With r²SCAN, we obtain for VCu in P4/mmm a density of electronic states g(E) within roughly 0.2 eV on either side of the Fermi level of 1.185 states/eV per atom and an average Fermi velocity of 3.798 10⁵ m/s.
Calculations on Ta11Cr in #65 with GGA-PBEsol yield a density of electronic states g(E) within roughly 0.4 eV on either side of the Fermi level of 1.247 states/eV per atom.
Calculations on Ba2OsCoO6 in #225 with GGA-PBEsol (remark: not the ground state) yield a density of electronic states g(E) within roughly 0.2 eV on either side of the Fermi level of 0.838 states/eV per atom, a spin polarization near the Fermi level of 20.68 %, a G_VRH of 59.56 GPa, a c11 of 199.2 GPa, a c12 of 129.3 GPa and a c44 of 85.12 GPa.
With r²SCAN, we obtain for CdMnSSe in #25 (remark: doubtful: it includes the strain energy of another functional's geometry) a ΔHf of -0.87 eV per atom.
With r2SCAN+rVV10, we obtain for Cr4MgGa in #129 (on the lattice of Cr4AlGa) (remark: doubtful) a spin polarization near the Fermi level of 10.17 % and a highest spin moment of any atom of 2.440 Bohr magnetons.
Calculations on KNbO3 in Pm-3m (-0.5% uniaxial strain along [001]) with LDA yield a V/N of 12.3 Å³/atom. Measurements on unstrained KNbO3 (P4mm) find a volume of 12.98 Å³/atom (diffraction).
Calculations on Ir4Ru5 in #139 with PET-OMat-S (machine-learned potential) yield a lowest Γ-point phonon frequency excluding acoustic modes (imaginary reported as negative) of 70.38 1/cm.
With MS0, we obtain for Tl2PdF3Br in Amm2 (+2.25% shear strain between [001] and [100]) a calculated band gap Eg of 1.78 eV.
With GGA-PBEsol, we obtain for ZnN2O6 in #205 (-2.4% uniaxial strain along [110]) a V/N of 11.6 Å³/atom.
Calculations on HgB2GeO6 in R-3 (-2.25% biaxial strain in the (11-20) plane) with GGA-PBEsol yield an average electron effective mass of 0.48 mₑ.
With r²SCAN, we obtain for VTaCoSi2 in #119 (on the lattice of ZrTaCoSi2) a density of electronic states g(E) within roughly 0.2 eV on either side of the Fermi level of 0.672 states/eV per atom, a spin polarization near the Fermi level of 11.49 % and a highest spin moment of any atom of 2.403 Bohr magnetons.
With r²SCAN, we obtain for WCr10 in C2/m (remark: doubtful: the reference from which the result counts may be unsound) a ΔHf of 0.27 eV per atom.
With r²SCAN, we obtain for CrGe2 in #180 (on the lattice of CrSi2) a ⟨dNN⟩ of 2.452 Å and an avg. NN distance at the Ge site (10 neighbors) of 2.494 Å.
With HSE06+D3(BJ), we obtain for C3H6N8O6 in P-1 (at 2 GPa) (remark: doubtful) an orientationally averaged effective hole mass (harmonic average) of 4.030 mₑ.
With r²SCAN, we obtain for Pd2AuTl in Fm-3m a density of electronic states g(E) within roughly 0.4 eV on either side of the Fermi level of 0.393 states/eV per atom.
With rev-vdW-DF2, we obtain for ordered In0.25Ga0.75Se in #160 (on the lattice of InGa3S4) an orientationally averaged effective hole mass (harmonic average) of 0.301 mₑ.
With PET-MAD-S 1.6 (machine-learned potential), we obtain for AgSbTe2 in Amm2 a V/N of 27.9 Å³/atom. As measured, AgSbTe2 (P4/mmm) has a volume of 27.91 Å³/atom (293 K, diffraction).
Calculations on Cu2Fe5Pd in #44 with SevenNet-0 (machine-learned potential) yield a ΔHf of 0.05 eV per atom.
Calculations on PdAuSn in F-43m (on the lattice of AgAuSn) with PBEsol+DMFT yield a largest screened d-shell local moment in the paramagnetic phase of 0.018 Bohr magnetons, a maximum equal-time d-shell moment of 0.664 Bohr magnetons and a quasiparticle mass enhancement 1/Z of 1.019.
Calculations on SiH3F in #14 (+2.25% shear strain between [001] and [010]) with HSE06+D3 yield an average electron effective mass of 0.98 mₑ.
With SevenNet-l3i5 (machine-learned potential), we obtain for Ti2MnCdC in #123 a G_VRH of 52.63 GPa, a VRH Young's modulus of 140.8 GPa, a c11 of 254.9 GPa, a c12 of 66.72 GPa, a c13 of 112.8 GPa and a c33 of 204.8 GPa.
With r²SCAN, we obtain for WCoNi2 in I4/mmm an average Fermi velocity of 2.741 10⁵ m/s.
Calculations on TaCrPt6 in #187 with HISS yield a net magnetic moment μ of 0.47 μ_B/atom.
Calculations on Nb3S2Te4 in P3m1 with r2SCAN+SOC yield a density of electronic states g(E) within roughly 0.2 eV on either side of the Fermi level of 1.068 states/eV per atom.
Calculations on ordered Ga0.75Al0.25N in #8 with SevenNet-0+D3(BJ) (machine-learned potential) yield a ΔHf of -0.85 eV per atom.
With PET-OMat-S (machine-learned potential), we obtain for LiNbIrAl in P-42m a V/N of 15.0 Å³/atom.
Calculations on MoHf2Se3Te3 in #156 with HSE yield a density of electronic states g(E) within roughly 0.2 eV on either side of the Fermi level of 0.153 states/eV per atom.
Calculations on chalcopyrite CuAlTe2 (-2.25% uniaxial strain along [001]) with B3LYP yield a calculated smallest valence-to-conduction band gap at the same k-point of 2.525 eV. In experiments on unstrained CuAlTe2 (I-42d), the band gap is 2.06 eV.
With r²SCAN, we obtain for CaZrN2 in #129 an E_onset (α = 10 μm⁻¹) of 3.260 eV, a reflectance at 589 nm of 22.52 %, a real part of the complex refractive index at 589 nm of 2.797, a k (589 nm) of 0.153, a real part of the complex refractive index at 193 nm of 2.249 and a k (193 nm) of 1.373.
With PBEsol+D3(BJ), we obtain for ordered CsSrP0.5As0.5 in #99 a calculated band gap Eg of 1.36 eV.
With rev-vdW-DF2, we obtain for Pb5S2I6 in #12 an orientationally averaged effective hole mass (harmonic average) of 0.805 mₑ.
Calculations on ordered Hg0.5Zn0.5S0.5Se0.5 in #186 with MACE-MPA-0 (machine-learned potential) yield a ΔHf of -0.45 eV per atom.